First-principles data

| Formula | Space group | Case | Theory | Remark | Result | expt. |
|---|---|---|---|---|---|---|
| ordered In0.6Al0.4P0.2As0.8 | R3m | - | r2SCAN | - | calculated minimum direct band gap 0.946 eV | - |
| aluminum vanadium oxide (AlVO4) | C2/m | - | evGW0@r²SCAN | - | calculated minimum direct band gap 4.899 eV | - |
| orthorhombic ZnGeN2 | - | ε_biax = +0.75% in the (001) plane | B3PW91 | - | calculated minimum direct band gap 3.518 eV | unstrained ZnGeN2 (Pna21): band gap = 3.2 eV |
| K3ClBr2 | P-3m1 | - | HSE06 | - | calculated minimum direct band gap 5.638 eV | - |
| GeSi7 | Pmm2 | - | MS2 | - | calculated minimum direct band gap 1.131 eV | - |
| In7P4As2Sb | R3m | - | Hartree-Fock+SOC | - | calculated minimum direct band gap 4.737 eV | - |
| alpha-SnS | Pnma | P = 4.5 GPa | vdW-DF3-opt1 | - | calculated minimum direct band gap 0.506 eV | SnS (orthorhombic, Pnma) at ambient pressure: smallest direct gap = 1.3 eV |
| barium titanium nitride (BaTiN2) | I-42d | - | HSE06 | - | calculated minimum direct band gap 2.791 eV | - |
| B5N3PAs | Imm2 | +2.25% [001]/[100] shear strain | r²SCAN0 | - | calculated minimum direct band gap 2.120 eV; energy relative to the unstrained structure 3.472 meV per atom; shear stress 6.037 GPa | - |
| ordered BeSnP1.5As0.5 | C2 | ε_biax = +2.4% in the (001) plane | r2SCAN | - | calculated minimum direct band gap 1.242 eV | - |
| silver aluminum tin telluride (AgAlSnTe4) | I-4 | - | HSE06 | - | calculated minimum direct band gap 1.608 eV | - |
| cesium lithium zinc sulfide (CsLiZnS2) | I-4m2 | - | ωB97X | - | calculated minimum direct band gap 8.418 eV | - |
| AlBNP | P3m1 | P = 5 GPa | HSE06 | - | calculated minimum direct band gap 2.380 eV | - |
| Li2GeSe3 | Imm2 | - | LAK | - | calculated minimum direct band gap 1.196 eV | - |
| zinc-blende InN | - | P = 7.5 GPa | r²SCANh | - | calculated minimum direct band gap 0.637 eV | InN (zincblende, F-43m) at ambient pressure: band gap = 0.61 eV (direct) |
| hexagonal HgO | - | +2.4% uniaxial deformation along [0001], cell otherwise fixed | rMS-RPBEl | - | calculated minimum direct band gap 1.871 eV | - |
| Li2NbSbO6 | R-3 | in the Li2NbBiO6 lattice | r²SCAN+D3(BJ)-ATM | - | calculated minimum direct band gap 3.505 eV | - |
| lithium thallium gallium telluride (Li2TlGaTe4) | I-4 | - | LDA | - | calculated minimum direct band gap 1.035 eV | - |
| zinc-blende BP | F-43m | -2.4% uniaxial strain along [001], other dimensions held | HSE06 | - | calculated minimum direct band gap 4.138 eV; energy relative to the unstrained structure 7.750 meV per atom; uniaxial stress σ (positive in tension) -9.015 GPa | BP (F-43m): smallest direct gap = 4.25 eV (film, photo- and electroreflectance) |
| ordered PbMgS1.5Se0.5 | R-3m | - | PBEsol | - | calculated minimum direct band gap 1.030 eV | - |
| magnesium tin selenide (Mg3Sn2Se5) | R-3m | - | HSE06 | - | calculated minimum direct band gap 1.181 eV; mh* (harmonic average over directions) 0.307 mₑ | - |
| potassium magnesium telluride (K2MgTe2) | Ibam | in the K2CdTe2 lattice | HSE06 | - | calculated minimum direct band gap 3.282 eV | - |
| scandium aluminum nitride (Sc6AlN7) | Immm | under biaxial strain of +1.6% in the (001) plane, other dimensions fixed | PBEsol | doubtful: the gap is so narrow that the bands may be crossed or inverted | calculated minimum direct band gap 0.443 eV | - |
| ε-InSe | P-6m2 | at 4 GPa | HSE06+D3(BJ) | - | calculated minimum direct band gap 1.313 eV | InSe (P-6m2) at ambient pressure: band gap = 1.31 eV (4 K, near-band-edge photoluminescence peak) |
| Ba2ZrHfO6 | P4/mmm | - | HSE06 | - | calculated minimum direct band gap 5.061 eV | - |
| strontium lanthanum yttrium oxide (Sr3LaY3O9) | R3 | in the Ba3LaY3O9 lattice | PBEsol | - | calculated minimum direct band gap 3.305 eV | - |
| Mo3S3Se2Te | Cm | ε_biax = -0.75% in the (001) plane | mTASK | - | calculated minimum direct band gap 1.782 eV | - |
| ordered RbTa0.5Nb0.5O3 | Imm2 | - | LDA | - | calculated minimum direct band gap 2.265 eV | - |
| Sr2CdSe3 | Immm | - | r²SCAN0 | - | calculated minimum direct band gap 3.321 eV | - |
| scandium rhodium telluride (ScRhTe) | F-43m | ε_biax = +0.75% in the (001) plane | TPSSh | - | calculated minimum direct band gap 0.923 eV; energy relative to the unstrained structure 1.066 meV per atom; avg. in-plane stress (+ = tension) 1.372 GPa | - |
| calcium indium titanium oxide (CaIn2TiO6) | R3 | P = 3 GPa | rev-vdW-DF2 | - | calculated minimum direct band gap 2.915 eV | - |
| Ca2SCl2 | P-3m1 | - | r²SCAN+rVV10 | - | calculated minimum direct band gap 4.599 eV | - |